formula  space group  theory  remark  result  experiment
ScTaN2  R-3m  r2SCAN meta-GGA  -  magnetic moment 0.0 μB/atom  -
TiO2-II  Pbcn  r2SCAN meta-GGA  -  high-frequency dielectric constant ε∞ 6.69; frequency of the lowest-lying optical mode 147 cm^-1; top of the phonon spectrum at Γ with the LO–TO correction applied 850 cm^-1; largest principal refractive index 2.69; largest principal Born effective charge of Ti 6.85 e  TiO2 (P42/mnm): electronic permittivity = 6.34 (average over crystal directions)
rubidium niobate  P4mm  HSE06 hybrid DFT  -  calculated direct band gap 4.07 eV  -
CaZrHg6  Fm-3m  GGA-PBEsol  -  formation energy per atom -0.3 eV per atom  -
TaNb2InC2  P6_3/mmc  r2SCAN, from the Fermi surface  -  average Drude plasma frequency 2.27 eV  -
NaZnScSe3  Pnma  r2SCAN+rVV10  without LO-TO splitting  highest-frequency Γ mode without LO–TO splitting 298 cm^-1  -
Ga3Si2HSe3  P-3m1  r2SCAN+D4  -  atomic volume 22 Å3/atom  -
NbAlB4  P6/mmm  r2SCAN meta-GGA  -  phonon-limited resistivity along the most conductive direction at 300 K 7.15 micro-ohm cm; maximum-to-minimum directional resistivity ratio 1.54; Ziman resistivity ρe-ph at T = 77 K (r²SCAN) 0.46 micro-ohm cm; temperature coefficient of the phonon-limited resistivity at 300 K in r2SCAN 0.489 % per K; Drude mean free time of electrons at 300 K from the r2SCAN functional 27.2 fs; r2SCAN plasma frequency 4.71 eV  -
MgCo4Ge6  I-42m  r2SCAN meta-GGA  -  formation energy per atom -0.1 eV per atom  -
Na3CaHg2  P6/mmm  GGA-PBEsol  -  formation energy per atom -0.2 eV per atom  -
NaCuSe  P6_3/mmc  r2SCAN+rVV10 with independent particles and HSE06's gap, at long wavelengths  -  IPA birefringence Δn(0) in the static limit 0.583; static refractive index in the independent-particle approximation 2.59  -
gallium(II) selenide  P-3m1  an independent-particle absorption spectrum (r2SCAN+rVV10, shifted to HSE06's gap)  -  Δn at 589 nm 0.028; n(589 nm) 2.90; calculated absorption onset relative to the band gap 0.29 eV  GaSe (phase not stated): size of the birefringence = 0.373 (single crystal, negative uniaxial), refractive index = 3 (at 514 nm)